According to r²SCAN, orthorhombic Ga3Mo3Nb3Sc2Ti [Cmm2] has a formation energy of -0.3 eV/atom.
At the GGA-PBEsol level, rhombohedral AlCrGa3 [R-3m] shows a formation energy of -0.1 eV/atom.
Experiment gives BaHN (Fm-3m) a formation enthalpy of -53.8 kcal/mol (298 K). According to r2SCAN+D3(BJ), tetragonal BaHN [I4mm] has a formation energy of -0.8 eV/atom.
At the GGA-PBEsol level, tetragonal AsGaIn2Sb2 [P-4m2] shows a formation energy of -0.1 eV/atom.
At the r2SCAN+rVV10 level, tetragonal ordered Ta0.5Nb0.5Co2Al3 [I4/mmm] shows a formation energy of -0.5 eV/atom.
According to GGA-PBEsol, rhombohedral FeNaS3 [R-3] has a formation energy of -0.5 eV/atom.
In the lab, CaF2 (Fm-3m) shows a formation enthalpy of -1219.6 kJ/mol. According to r²SCAN, orthorhombic calcium fluoride has a formation energy of -4.2 eV/atom.
According to HSE, Pb4Cd2S3Se3 [C2/m] has a formation energy of -0.6 eV/atom.
According to SCAN, tetragonal AuNi2Y3 [P4/mmm] (remark: doubtful: it includes the strain energy of another functional's geometry) has a formation energy of -0.6 eV/atom.
At the SevenNet-0 (machine-learned potential) level, rhombohedral Cu2HgO3 [R-3m] shows a formation energy of -0.4 eV/atom.
At the SCAN+rVV10 level, tetragonal AsIn3P2 [P-4m2] shows a formation energy of -0.3 eV/atom.
As measured, CsCdCl3 (6-layer polytype, P63/mmc) has a formation enthalpy of -873 kJ/mol (powder, 298.1 K, solution calorimetry). According to rev-vdW-DF2, CsCdCl3 [P63/mmc] (remark: doubtful: it includes the strain energy of another functional's geometry) has a formation energy of -1.7 eV/atom.